Formula; Space group; System; lab value; Method; Remark; Electrical resistivity at 300 K [μΩ·cm]
hexagonal Ti2CN; P-6m2; -; -; PBEsol; -; 18.1
delta′-NbN; P63/mmc; -1.2% biaxial strain in the (0001) plane; unstrained NbN (phase not stated): resistivity 78 μΩ cm; r2SCAN; -; 17.9
fluorite-type In2Pt; -; -; -; PBEsol; -; 5.6
hexagonal ReB2; P63/mmc; +1% uniaxial strain along [0001], other dimensions held; -; PBEsol; -; 6.1
δ-HfN; -; -; resistivity 33 μΩ cm (295 K, handbook value); r2SCAN; -; 15.8
hexagonal PdIn; P-6m2; with the lattice vectors of LiPd; -; PBEsol; -; 2.7
CrB-type NbB; Cmcm; -; resistivity 64.5 μΩ cm (rhombic); r2SCAN; -; 9.7
rock-salt ZrC; Fm-3m; under 6 GPa pressure; ZrC (cubic, Fm-3m) at ambient pressure: resistivity 43 μΩ cm; PBEsol; -; 14.1
NaCl-type LaS; -; under 1.5 GPa pressure; LaS (Fm-3m) at ambient pressure: resistivity 25 μΩ cm (295 K); r2SCAN; -; 16.9
cubic PdNa; Fd-3m; -; -; r2SCAN; doubtful; 12.2
CaF2-type Ga2Pt; -; under 6 GPa pressure; Ga2Pt (Fm-3m) at ambient pressure: resistivity 19.05 μΩ cm (single crystal, 293 K, four-probe); r2SCAN; -; 10.5
sudburyite (PdSb); -; (0001)-plane biaxial strain: +1%; -; PBEsol; -; 15.4
D022 TiAl3; I4/mmm; -; TiAl3 (I4/mmm): resistivity 20 μΩ cm (film, approximate value); r2SCAN; -; 9.5
beta-MoB2; R-3m; -; MoB2 (hexagonal, P6/mmm): resistivity 45 μΩ cm; PBEsol; -; 9.4
trigonal NbVC; P3m1; with the lattice vectors of TaNbC; -; PBEsol; -; 52.9
hcp Ti; -; (0001)-plane biaxial strain: -2.4%; unstrained Ti (P63/mmc): resistivity 42 μΩ cm (293 K, handbook value); r2SCAN; -; 42.9
rhombohedral MoWN; R3m; with the lattice vectors of TaMoN; -; PBEsol; -; 41.5
tetragonal HfTa3C4; P4/mmm; -; -; PBEsol; -; 19.5
body-centered cubic Li; -; body-centred cubic before optimization; resistivity 8.55 μΩ cm (273 K, conductivity); r2SCAN; -; 9.9
NbWMo2; Fm-3m; -; -; PBEsol; doubtful; 5.0
AlB2-type MgB2; -; under 20 GPa pressure; MgB2 (P6/mmm) at ambient pressure: resistivity 16 μΩ cm (single crystal, 270 K, approximate); r2SCAN; -; 4.1
kotulskite (PdTe); P6_3/mmc; under 1 GPa pressure; PdTe (NiAs-type hexagonal, P63/mmc) at ambient pressure: resistivity 61.7 μΩ cm (single crystal, 300 K, four-probe resistivity); PBEsol; -; 21.2
fluorite-type NiSi2; -; under 20 GPa pressure; NiSi2 (Fm-3m) at ambient pressure: resistivity 50 μΩ cm (295 K); PBEsol; doubtful; 11.2
trigonal Pt2RhIr; P3m1; -; -; PBEsol; -; 13.1
tetragonal Ru2LaP2; I4/mmm; with the lattice vectors of LaRu2Si2; unstrained Ru2LaP2 (I4/mmm): resistivity 110 μΩ cm (in the basal plane, 300 K, as recorded in the Material Properties Open Database); PBEsol; -; 39.7
NbRu2Ir; P4/mmm; -; -; PBEsol; -; 10.4
infinite-layer CuCaO2; -; +2% (100) biaxial strain, out-of-plane dimension fixed; -; PBEsol; -; 8.0
tetragonal HfTiC2; P4/mmm; -; -; PBEsol; -; 17.5
trigonal Al2W3HfC2; P3m1; -; -; PBEsol; -; 27.9
rock-salt LaTe; -; -4.5% (111) biaxial strain, out-of-plane dimension fixed; unstrained LaTe (NaCl type, Fm-3m): resistivity 50 μΩ cm; PBEsol; -; 16.1
Be; P63/mmc; +1.5% biaxial strain in the (10-10) plane, other dimensions held; unstrained Be (P63/mmc): resistivity 4 μΩ cm (298 K, conductivity); PBEsol; -; 4.0
rock-salt NiH; -; -; -; r2SCAN; -; 5.0